First-principles data

## Pt2PbGe2 in P6_3/mmc
DFT (PBEsol) results
mean atomic volume: 19.5 Å³/atom

## SnPtS2Te2 in P2/m, +1.2% biaxial strain in the (001) plane
DFT-LDA results
mean atomic volume: 23.9 Å³/atom

## Y2TeS in R-3m
DFT-LDA results
density of electronic states g(E) within roughly 0.2 eV on either side of the Fermi level: 0.344 states/eV per atom
⟨v_F⟩: 3.946 10⁵ m/s
energy relative to the P63/mmc phase: 45.23 meV per atom

## C13H12N2O2 in P-1
HSE06+D3 results
mean atomic volume: 9.5 Å³/atom
expt.: volume 10.06 Å³/atom (298 K, diffraction)

## double perovskite LiLa2NbO6
DFT (PBEsol) results
conduction-band effective mass: 2.05 m0

## Mo3Fe in Pm-3n, on the lattice of V3Fe
r2SCAN meta-GGA results
remark: doubtful: two programs disagree under PBEsol
magnetic moment: 0.56 μB per atom

## ordered VRhGa0.5Al0.5 in P-6m2
HSE06 hybrid DFT results
theoretical bandgap: 0.00 eV

## MgLa2NiIn in P4/mmm, +4.5% shear strain between [110] and [001]
r²SCAN-L results
density of electronic states g(E) within roughly 0.2 eV on either side of the Fermi level: 0.844 states/eV per atom

## Mn2FeGaN in P4/mmm
rMS-RPBEl results
mean atomic volume: 11.7 Å³/atom

## ordered Ta1.5Nb0.5Ru in P-1
r2SCAN meta-GGA results
formation energy from the elements: -0.31 eV atom⁻¹

## Au2Ni2TeO6 in C2/m
HSE12s results
remark: not the ground state
magnetic moment: 0.36 μB per atom

## C10H12P2O4 in P-1
DSH results
theoretical lowest direct bandgap: 6.403 eV

## BeZn4Se3Te2 in Imm2
r2SCAN meta-GGA results
lattice constant a: 4.065 Å
cell parameter along the b axis: 4.077 Å
cell parameter along the c axis: 28.77 Å
density: 5.311 g/cm³
mean nearest-neighbour distance: 2.467 Å

## Mn4Co3Pt in P4/mmm
DFT (PBEsol) results
density: 10.27 g/cm³
mean nearest-neighbour distance: 2.473 Å
lattice constant a: 2.866 Å
cell parameter along the c axis: 11.65 Å
avg. NN distance at the Pt site (8 neighbors): 2.631 Å

## Mo4SiC2P in P-6m2
PBEsol+DMFT results
largest long-lived d-shell local moment in the paramagnetic state: 0.102 μB
max. instantaneous d moment: 1.749 μB
QP mass enhancement: 1.118

## AgCu2Al in Pm
EAM (force field) results
G_Hill: 31.68 GPa
isotropic Young's modulus in the Voigt–Reuss–Hill (VRH) scheme: 87.23 GPa
Poisson's ratio (Hill): 0.377
longitudinal wave speed c_L in a polycrystal: 4.649 km s⁻¹
polycrystalline transverse sound velocity: 2.068 km s⁻¹
Debye characteristic temperature from elastic data: 283.7 K

## Ru2PtAl3 in P4/mmm
PBEsol+DMFT results
largest long-lived d-shell local moment in the paramagnetic state: 0.057 μB
max. instantaneous d moment: 1.358 μB
QP mass enhancement: 1.098

## ordered RbTa0.5Nb0.5O3 in Imm2, +1.12% shear strain between [010] and [100]
DFT (PBEsol) results
strain energy per atom: 0.535 meV per atom
shear stress σ_s: 1.154 GPa

## diamond (carbon)
DFT (PBEsol) results
mean atomic volume: 5.6 Å³/atom
expt.: volume 5.67 Å³/atom (293 K, diffraction)

## MgPd3Cu2 in P-3m1, +4.5% biaxial strain in the (10-10) plane, other dimensions held
AM05 results
reflectance R at λ = 589 nm: 60.71 %
RI at 589 nm: 2.136
k (589 nm): 3.451
RI at 193 nm: 1.135
k (193 nm): 1.244

## NbTiMoS6 in P3m1, -1% biaxial strain in the (0001) plane
HSE06+D3(BJ) results
density of electronic states g(E) within roughly 0.2 eV on either side of the Fermi level: 0.246 states/eV per atom
strain energy per atom: 3.070 meV per atom
average in-plane stress (tensile positive): -2.942 GPa

## YZnIn in P-62m
PET-MAD-S 1.6 (machine-learned potential) results
Debye characteristic temperature from elastic data: 292.4 K

## VTa8 in I4/mmm
HSE03 results
mean atomic volume: 17.6 Å³/atom

## Ti6Fe2Co3Ir in I4mm, -4.5% biaxial strain in the (110) plane
DFT (PBEsol) results
density of electronic states g(E) within roughly 0.4 eV on either side of the Fermi level: 0.991 states/eV per atom
spin polarization ratio near the Fermi energy: 3.13 %
largest local magnetic moment (spin contribution): 0.245 μB
strain energy per atom: 38.05 meV per atom
average in-plane stress (tensile positive): -9.162 GPa

## In2BiSe in Fd-3m
vdW-DF3-opt1 results
remark: doubtful: it includes the strain energy of another functional's geometry
energy relative to the ordered C2/m structure: 36.16 meV per atom

## MnPd7 in R-3m
PBEsol+DMFT results
largest long-lived d-shell local moment in the paramagnetic state: 4.162 μB
max. instantaneous d moment: 4.232 μB

## ordered Cs2Rb0.5K0.5As in P-6m2
PBEsol+D3(BJ) results
density of electronic states g(E) within roughly 0.2 eV on either side of the Fermi level: 0.442 states/eV per atom

## C14H12O8S4 in P-1, at 3 GPa
rVV10 results
remark: doubtful
conduction-band effective mass: 4.03 m0

## Pb2CdSnS4 in Pmm2
SevenNet-0 (machine-learned potential) results
min. optical phonon freq. at Γ (imag. as negative): -93.23 cm^-1

## ZnTe in F-43m, +3.38% shear strain between [110] and [001]
SG4 results
conduction-band effective mass: 0.09 m0
expt.: unstrained ZnTe (F-43m): electron mass 0.13 m_e

## GeS2 in P42/nmc, at 1 GPa
r²SCAN+D3(BJ) results
conduction-band effective mass: 0.24 m0

## Ti2VAu in Ama2
HSE06 hybrid DFT results
polycrystalline transverse sound velocity: 3.251 km s⁻¹
Debye characteristic temperature from elastic data: 431.0 K